orthorhombic barium indate, [100] axis strained uniaxially by -1.2% / HSE06 / computed minimum direct band gap: 2.241 eV; vs observed: Ba2In2O5 (Ima2): optical gap 2.94 eV (at an unstated temperature, by diffuse reflectance spectroscopy, on a polycrystal)
CuInSTe (space group I212121) / HSE06 / computed minimum direct band gap: 0.778 eV
tetragonal Li2TlAsO4 (space group I-42m) / MVS / computed minimum direct band gap: 3.209 eV
Bi2GaO4F (space group C2/m) / r2SCAN+D3(BJ) / computed minimum direct band gap: 2.746 eV
rocksalt zinc(II) oxide (space group Fm-3m), [001] axis strained uniaxially by +0.75% / DD-r2SCANH / computed minimum direct band gap: 4.405 eV; vs observed: unstrained ZnO (P63mc): band gap 3.4 eV (298 K)
Zn4SeSPo2 (space group I-4), +2% uniaxial strain along [110] / HSE06 / computed minimum direct band gap: 1.171 eV
ScInGa2N4 (space group C2/m) / HSE06 / computed minimum direct band gap: 3.197 eV
tetragonal InAl2P3 (space group I-4m2), [001] axis strained uniaxially by +2% / HSE06 / computed minimum direct band gap: 2.576 eV
orthorhombic RuAl2 (space group Fddd), (001) biaxial strain, ε_∥ = -3%, ε_⊥ = 0 / rSCAN (remark: doubtful: the gap is so narrow that the bands may be crossed or inverted) / computed minimum direct band gap: 1.430 eV
tetragonal ordered Ba0.25Sr0.75S (space group P4/mmm) / LDA / computed minimum direct band gap: 1.994 eV
tetragonal Cs2SrZnI2Br4 (space group I4/mmm) / LDA+U / computed minimum direct band gap: 2.218 eV
monoclinic SrAsPN4 (space group Cc) / HSE06 / computed minimum direct band gap: 4.629 eV
tetragonal zinc aluminum selenide (ZnAl2Se4) (space group I-42m) / HSE06 / computed minimum direct band gap: 3.080 eV; vs observed: ZnAl2Se4 (I-4): band gap 3.52 eV (13 K, optical energy gap)
La5AuS8 (space group I-4) / PBEsol / computed minimum direct band gap: 1.381 eV
rhombohedral NaGeCl3 (space group R3c), (0001) biaxial strain, ε_∥ = +2.25%, ε_⊥ = 0 / HSE06 / computed minimum direct band gap: 5.116 eV
tetragonal Li2MgHgBi2 (space group P-4m2) / LC-ωPBE / computed minimum direct band gap: 3.071 eV